Simulation summary

| Compound | Symmetry | System | experimental value | Functional | Remark | Calculated band gap [eV] |
|---|---|---|---|---|---|---|
| AlNO4 | P2_1, No. 4 | - | - | HSE06 | - | 7.5 |
| tantalum rhodium telluride TaRhTe4 | Pmn2_1, No. 31 | 2D slab, 1 layer | - | PBE+D3(BJ) | - | 0.0 |
| CuPt-ordered In0.5Ga0.5As | R3m, No. 160 | (11-20) surface, 8.3 Å film | In0.5Ga0.5As (alloy, F-43m): band gap 0.72 eV (polycrystal, 300 K, direct, n = 5e16 to 2.5e18 cm-3, photoconductivity) | HSE06 | - | 1.7 |
| RuTeSe | Pmn2_1, No. 31 | (010) surface, 18.5 Å film | - | PBEsol | doubtful: the gap is so narrow that the bands may be crossed or inverted | 0.0 |
| In2AlSb3 | P3m1 | - | - | HSE06@PBE | - | 0.9 |
| InS | R3m | sheet, 2 layers | bulk InS (orthorhombic, Pnnm): band gap 1.9 eV | LAK | - | 2.1 |
| niobium tungsten sulfide NbWS4 | Cm, No. 8 | - | - | PBE | - | 0.0 |
| AgTlSe | Pnma | (010) surface, 11.5 Å film | - | PBEsol | - | 0.9 |
| gallium aluminum antimonide Ga2AlSb3 | P3m1, No. 156 | (11-20) surface, 8.8 Å film | - | HSE06@PBE | - | 1.2 |
| Sb4Se3Te3 | C2/m | sheet, 1 layer | bulk Sb2Se1.5Te1.5 (alloy): optical gap 0.09 eV (optical properties) | HSE06 | - | 1.0 |
| Pb3S2Se | P-3m1, No. 164 | - | - | PBEsol | doubtful: the gap is so narrow that the bands may be crossed or inverted | 0.1 |
| ordered Hf0.5Ti0.5O2 | P2/c, No. 13 | (001) surface, 10.1 Å film | Hf0.5Ti0.5O2 (orthorhombic, Pbcn): optical gap 3.42 eV (film, annealed, indirect allowed transition, XPS Hf:Ti 0.38:0.62, optical absorption) | HSE06 | - | 3.7 |
| platinum palladium telluride PtPdTe4 | P2_1/c, No. 14 | (001) surface, 9.9 Å film | - | HSE06 | - | 0.0 |
| Mo2SeS3 | Cm | sheet, 2 layers | Mo2SeS3 (alloy, P63/mmc): optical gap 1.79 eV (1 layer, photoluminescence) | LDA | - | 1.1 |
| ordered Si0.5Ge0.25Sn0.25 | P3m1, No. 156 | (11-20) surface, 4.1 Å film, hydrogen-capped | - | LDA | - | 2.8 |
| calcium zirconium sulfide CaZrS3 | Pnma, No. 62 | - | - | LDA | - | 0.4 |
| ordered MoTe0.5S1.5 | Cm, No. 8 | 2D slab, 1 layer | - | PBE0@PBE | - | 2.7 |
| zinc-blende CdSe | F-43m | (110) surface, 8.6 Å film | bulk CdSe (sphalerite, F-43m): band gap 1.7 eV (300 K, direct) | GLLB-SC | - | 2.6 |
| intermetallic NaHfGa8 | C2/m, No. 12 | (010) surface, 4.5 Å film | - | PBE | - | 0.0 |
| zincblende MgSe | - | - | band gap 4.0 eV (zincblende) | HSE06@PBE | - | 3.4 |
| calcium lead telluride CaPbTe2 | - | (11-20)-oriented film, about 9 Å thick ({110} on the underlying cubic axes) | - | HSE06@PBE | - | 2.0 |
| intermetallic PtNi3Al4 | P4/mmm, No. 123 | (110) surface, 6.1 Å film | - | LDA | - | 0.0 |
| sinoite (Si2N2O) | - | (010) surface, 5.5 Å film | - | PBE+D4 | - | 2.6 |
| ZrHfN2I2 | R3m, No. 160 | 2D slab, 2 layers | - | HSEsol | - | 1.5 |
| ferroelectric orthorhombic HfO2 | - | (100) surface, 5.2 Å film | bulk HfO2 (phase not stated): band gap 5.93 eV | PBEsol | doubtful: the cells may differ in a second way, such as a distortion that only some of them made, so their differences needn't come from the stated change | 4.1 |
| ordered In0.5Ga0.5S | P-3m1, No. 164 | 2D slab, 2 layers | - | PBE0@PBE | - | 3.1 |
| sodium sulfide NaS2 | I-42d, No. 122 | - | - | HSE06@PBE | - | 3.0 |
| ordered Ba0.5Sr0.5O | - | (11-20)-oriented film, about 8 Å thick ({110} on the underlying cubic axes) | - | HSE06@PBE | - | 3.0 |
| hexagonal diamond Si | P63/mmc | (11-20) surface, 5.7 Å film, hydrogen-capped | bulk Si (4-layer polytype, P63/mmc): band gap 1.2 eV (optical transmission) | PBEsol | - | 2.1 |
| BN | Fmm2, No. 42 | 2D slab, 2 layers | BN (hexagonal, trilayer, P63/mmc): band gap 6.2 eV (few layers, doped, 3 layers, 4.7 K, scanning tunnelling spectroscopy) | rev-vdW-DF2 | - | 4.1 |
| ZrSSe | C2/m | - | ZrSSe (P-3m1): band gap 1.46 eV (single crystal, n-type, approximate) | GLLB-SC | - | 1.5 |
| rock-salt AgCl | Fm-3m | (001) surface, 13.6 Å film | bulk AgCl (rock-salt, Fm-3m): band gap 3.2 eV (300 K, indirect) | HSE06@PBE | - | 2.4 |